Task: estimate the DFT-LDA result for ZnAl2 in Immm.
Answer: density of states within about 0.2 eV of the Fermi level 0.367 states/eV per atom

Task: estimate the r²SCAN result for Mo substituting for W in TaW in Cmmm (6.25% Mo).
Answer: density of states within about 0.4 eV of the Fermi level 0.688 states/eV per atom

Q: What does vdW-DF-cx give for Bi substituting for Cd (next to 4 Se) in Cd5Se4Te in Cm (1 in 15) (remark: doubtful: it includes the strain energy of another functional's geometry)?
A: The substitution energy is 1.89 eV.

Q: What does HSE06+D3(BJ) give for orthorhombic magnesium silicon nitride in Pna2_1?
A: The calculated widest gap near the Fermi level is 5.521 eV and the calculated gap between filled and empty levels is 5.521 eV.
In the lab, it shows a band gap of 5.6 eV (wurtzite-type superstructure, orthorhombic, powder, X-ray absorption and emission spectroscopy).

Q: What does rVV10 give for the (0001) surface of beta-trisilicon tetranitride (5.8 Å slab)?
A: The electron affinity is 4.04 eV.
In experiments on Si3N4 (amorphous), the electron affinity is 2 eV.

Q: What does HSE06@PBE give for HfO2 (hafnium dioxide) in Pca2_1?
A: The calculated smallest direct gap is 6.604 eV.
In experiments on HfO2 (phase not stated), the smallest direct gap is 5.9 eV.

Task: estimate the GGA-PBEsol result for Mg2Co3Ni3C2 in P-4m2.
Answer: density of states within about 0.4 eV of the Fermi level 0.740 states/eV per atom

Q: What does GGA-PBEsol give for the neutral H interstitial in ordered In0.5Ga0.5P0.5Sb0.5 in P222_1 (32-atom supercell, referenced to the pure elements) (remark: doubtful: it includes the strain energy of another functional's geometry)?
A: The defect formation energy is 0.49 eV.

Task: estimate the vdW-DF2 result for the (11-20) surface of MgSnN2 (magnesium tin nitride) in P3m1 (3.5 Å slab).
Answer: ionization energy 5.66 eV

Task: estimate the HSE06@PBE result for the (11-20) surface of ordered Sn0.5Ge0.5Se0.5Te0.5 in R3m (6.3 Å slab).
Answer: calculated smallest direct gap 0.960 eV

Q: What does GGA-PBEsol give for the (100) surface of Ca2MgPdZn in Imm2 (6.5 Å slab) (remark: doubtful)?
A: The density of states within about 0.2 eV of the Fermi level is 0.619 states/eV per atom.

Task: estimate the GGA-PBEsol result for a neutral vacancy on the N sublattice in wurtzite aluminium nitride ((0001)-oriented, in-plane biaxial strain of +1%, supercell size 36 atoms).
Answer: mean outward shift of the defect site's first shell of neighbours -0.027 Å and largest shift of a host atom 0.045 Å